{"compound": "MgZnO2", "space_group": "P3m1", "method": "r2SCAN meta-GGA", "computed direct band gap [eV]": 2.288, "measured": "MgZnO2 (alloy, P63mc): band gap = 4.5 eV (film)"}
{"compound": "Ni4GeSi3", "space_group": "Pm", "method": "DFT (PBE)", "ρ [g cm⁻³]": 6.440, "average nearest-neighbor distance [angstrom]": 2.305, "lattice parameter along the a axis [angstrom]": 5.257, "lattice parameter b [angstrom]": 3.369, "cell parameter along the c axis [angstrom]": 5.702, "β angle of the conventional unit cell [deg]": 90.05}
{"compound": "BaSr2Zr3O9", "space_group": "P4/mmm", "method": "SevenNet-l3i5 (machine-learned potential)", "volume [Å³ per atom]": 15.0}
{"compound": "HfZr3Si8", "space_group": "Amm2", "method": "optB88-vdW", "computed E_gap [eV]": 0.00}
{"compound": "PbSiGe6", "space_group": "Amm2", "system": "-0.8% [010] uniaxial strain", "method": "PBEsol+D3", "remark": "doubtful: the k-mesh, or the interpolation on it, may be too coarse", "density of states within about 0.2 eV of the Fermi energy [states/eV per atom]": 0.063}
{"compound": "Ca2PtZn", "space_group": "Amm2", "system": "-0.8% [010] uniaxial strain", "method": "DFT (PBE)", "distance from Zn to its farthest first-shell neighbor [angstrom]": 2.581, "strain averaged over the two transverse directions [%]": 0.247}
{"compound": "ScAl3C3", "space_group": "P63/mmc", "system": "+0.5% uniaxial strain along [0001]", "method": "DFT (PBEsol)", "remark": "without LO-TO splitting", "highest Γ-point phonon frequency [cm⁻¹]": 789}
{"compound": "TaMoN2", "space_group": "P-6m2", "method": "PET-OMat-S (machine-learned potential)", "ΔEf [eV/atom]": -0.77}
{"compound": "Fe3GaN", "space_group": "Pm-3m", "method": "DFT (PBEsol)", "ΔEf [eV/atom]": -0.29}
{"compound": "orthorhombic indium(II) sulfide", "space_group": "Pnnm", "system": "pressurized to 3 GPa", "method": "DFT (PBEsol)", "computed direct band gap [eV]": 1.278, "measured": "InS (Pnnm) at ambient pressure: smallest direct gap = 2.44 eV (single crystal, 300 K, optical measurements)"}
{"compound": "ScGaO3", "space_group": "Cm", "system": "using the ScAlO3 cell parameters", "method": "r2SCAN meta-GGA", "lowest optical phonon frequency at Γ (imaginary shown as negative) [cm⁻¹]": 66.02, "ε∞ (isotropic average)": 4.129, "zero-frequency electronic refractive index (directional average)": 2.032}
{"compound": "CNb2", "space_group": "P-3m1", "method": "PET-MAD-S 1.6 (machine-learned potential)", "polycrystalline shear modulus in the Voigt-Reuss-Hill approximation [GPa]": 58.55, "Young's modulus E in the Hill approximation [GPa]": 160.3, "stiffness matrix element C11 [GPa]": 351.4, "stiffness matrix element C12 [GPa]": 123.4, "stiffness matrix element C13 [GPa]": 136.6, "stiffness matrix element C33 [GPa]": 332.7}
{"compound": "Ca2ZrTiO6", "space_group": "Fm-3m", "method": "DFT (PBE)", "effective mass of electrons [mₑ]": 0.61}
{"compound": "vanadium diboride", "space_group": "P63/mmc", "method": "r2SCAN meta-GGA", "volume [Å³ per atom]": 8.3, "measured": "VB2 (P6/mmm): volume = 7.82 Å³/atom (diffraction)"}
{"compound": "TiSiN2O", "space_group": "Cc", "system": "+1% uniaxial strain along [001], other dimensions held", "method": "SevenNet-0 (machine-learned potential)", "lowest optical phonon frequency at Γ (imaginary shown as negative) [cm⁻¹]": 127.4}
{"compound": "elpasolite caesium lithium yttrium chloride", "space_group": "Fm-3m", "system": "-0.8% [001] uniaxial strain", "method": "PET-OMat-S (machine-learned potential)", "volume [Å³ per atom]": 29.9, "measured": "unstrained Cs2LiYCl6 (Fm-3m): volume = 28.82 Å³/atom (diffraction)"}
{"compound": "HfZrSi2O8", "space_group": "I-4m2", "system": "-2.4% [100] uniaxial strain", "method": "PET-MAD-S 1.6 (machine-learned potential)", "volume [Å³ per atom]": 10.7}
{"compound": "CuZn2InSe4", "space_group": "I-42m", "method": "DFT-LDA", "volume [Å³ per atom]": 22.7}
{"compound": "Al3As2Sb", "space_group": "P3m1", "method": "rSCAN", "direction-averaged hole mass mh (harmonic mean) [mₑ]": 0.253}
{"compound": "cinnabar mercury(II) telluride", "system": "biaxially strained by +1.5% in the (0001) plane", "method": "GW (G₀W₀@PBE)", "computed E_gap [eV]": 0.70, "measured": "unstrained HgTe (phase not stated): band gap = 0.0 eV (zero-gap material)"}
{"compound": "NiAg3", "space_group": "P4/mmm", "system": "-0.5% uniaxial strain along [110]", "method": "EAM (force field)", "strain energy [meV per atom]": 0.075, "uniaxial stress (+ tensile, − compressive) [GPa]": -0.297}
{"compound": "Na3LiAl4O8", "space_group": "C2", "method": "MACE-MPA-0 (machine-learned potential)", "volume [Å³ per atom]": 12.6}
{"compound": "molybdenum digermanide", "space_group": "Pnma", "method": "DFT (PBEsol)", "volume [Å³ per atom]": 15.5, "measured": "volume = 15.65 Å³/atom (diffraction)"}
{"compound": "Nb6AlAs", "space_group": "Pm-3", "method": "PET-OMAD-S (machine-learned potential)", "volume [Å³ per atom]": 16.8}
{"compound": "Ti2Co3Ag", "space_group": "R-3m", "method": "MACE-MPA-0 (machine-learned potential)", "remark": "without LO-TO splitting", "highest Γ-point phonon frequency [cm⁻¹]": 336}
{"compound": "InGa2P3", "space_group": "R3", "method": "DFT (PBEsol)", "direction-averaged hole mass mh (harmonic mean) [mₑ]": 0.221}
{"compound": "Ag3CuCl2Br2", "space_group": "R-3m", "method": "GFN1-xTB (tight binding)", "bulk modulus K [GPa]": 64}
{"compound": "SrZrN2", "space_group": "R-3m", "system": "under biaxial strain of -2.4% in the (0001) plane, other dimensions fixed", "method": "DFT-LDA", "remark": "without LO-TO splitting", "highest Γ-point phonon frequency [cm⁻¹]": 637}
{"compound": "KLaSn2O6", "space_group": "P4/mmm", "method": "MACE-MPA-0+D3(BJ) (machine-learned potential)", "polycrystalline shear modulus in the Voigt-Reuss-Hill approximation [GPa]": 85.72, "Young's modulus E in the Hill approximation [GPa]": 217.8, "stiffness matrix element C11 [GPa]": 289.4, "stiffness matrix element C12 [GPa]": 77.63, "stiffness matrix element C13 [GPa]": 98.18, "stiffness matrix element C33 [GPa]": 299.5}
{"compound": "PdTe2", "system": "sheet", "method": "optB88-vdW", "remark": "without LO-TO splitting", "highest Γ-point phonon frequency [cm⁻¹]": 208}
{"compound": "Hf3VS8", "system": "atomically thin sheet", "method": "DFT (PBEsol)", "magnetic moment [μB per atom]": 0.08}
{"compound": "NiCu2Li", "space_group": "P4/mmm", "method": "DFT-LDA", "stiffness matrix element C13 [GPa]": 134.4, "stiffness matrix element C33 [GPa]": 169.2, "stiffness matrix element C44 [GPa]": 102.2, "Poisson's ratio (Hill)": 0.335, "polycrystalline longitudinal elastic wave velocity vl [km/s]": 5.293, "transverse acoustic velocity vT in polycrystalline form [km/s]": 2.637}